Computed values

Within DFT (PBEsol), PbZnGeO$_4$ [No. 26] is found to have an average DOS within approximately ±0.4 eV of the Fermi level of 0.204 states/eV per atom, a Hill-averaged shear modulus G$_H$ of 33.89 GPa, a VRH Young's modulus of 87.15 GPa, a VRH Poisson's ratio of 0.286, a polycrystalline longitudinal elastic wave velocity v$_l$ of 3.919 km/s and a polycrystalline shear wave velocity of 2.146 km/s.

ordered Cd$_{0.5}$Zn$_{0.5}$S [No. 156] was studied in hybrid DFT (HSE06), where its calculated E$_g$ equals 2.32 eV.

Within GFN1-xTB (tight binding), 2H-NbSe2 [P63/mmc] (+3% biaxial strain in the (0001) plane) is found to have a volume of 18.7 Å³/atom. Measurements on unstrained NbSe2 (P63/mmc) find a volume of 21.44 Å³/atom (diffraction).

ordered Ge$_{2.5}$Si$_{0.5}$N$_4$ [No. 216] ((111) plane strained biaxially by -1.5%) was studied in DFT (PBEsol), where its E(ε) − E(0) equals 8.795 meV/atom and its half-trace of the in-plane stress tensor (compression negative) equals -9.997 GPa.